NbPO5 [P4/nmm] was studied in DFT (PBEsol), where its computed electronic band gap equals 3.27 eV.
Within r2SCAN meta-GGA, a (010) slab of Ta2VC3 [#71] (film thickness 4.4 Å) is found to have a computed electronic band gap of 0.00 eV.
K2NiF4-type barium orthostannate was studied in HSE06@PBE, where its computed electronic band gap equals 4.34 eV.
As measured, InSe (gamma, layered, R3m) has an optical gap of 1.9 eV (few layers, 2 layers, photoluminescence). A 2D sheet of γ-indium monoselenide [#160] (1-layer) was studied in HSE06 hybrid DFT, where its computed electronic band gap equals 2.44 eV.
ordered Cd0.5Zn0.5Te [#160] was studied in PBE0@PBE, where its computed electronic band gap equals 2.25 eV.
The (10-11) surface of RhRu2 [P-3m1] (11.0 Å film) was studied in DFT (PBE), where its computed electronic band gap equals 0.00 eV.
In experiments on bulk YNbO4 (C2/c), the band gap is 4.1 eV (powder, absorption edge and luminescence excitation). Within HSE06@PBE, a (001) slab of YNbO4 (yttrium niobate) [#13] (film thickness 5.3 Å) is found to have a computed electronic band gap of 6.04 eV.
In the lab, CoAs2 (P21/c) shows a band gap of 0.35 eV (thermal gap, approximate). Within DFT (PBE), CoAs2 (cobalt diarsenide) [#14] is found to have a computed electronic band gap of 0.19 eV.
Within HSE06 hybrid DFT, a sheet of Si3H is found to have a computed electronic band gap of 1.79 eV.
A (100) slab of ordered Ni2Ge0.5Si0.5 [#31] (film thickness 5.6 Å) was studied in r2SCAN+SOC, where its computed electronic band gap equals 0.00 eV.
HgZnSSe [#156] was studied in HSE06@PBE, where its computed electronic band gap equals 1.19 eV.
Within DFT (PBEsol), a (010) slab of TiNbCN [#12] (film thickness 6.1 Å) is found to have a computed electronic band gap of 0.00 eV.
Within HSE06 hybrid DFT, a 2D sheet of BiSbS3 [#8] (1-layer) is found to have a computed electronic band gap of 1.92 eV.
Within DFT (PBE), a (11-20) slab of Cd2ZnS2Se [#156] (film thickness 4.1 Å) is found to have a computed electronic band gap of 2.14 eV.
Within DFT (PBE), NiPtCo2Al8 [#89] is found to have a computed electronic band gap of 0.00 eV.
Within HSE06@PBE, La4HfZr2O12 [#148] is found to have a computed electronic band gap of 6.01 eV.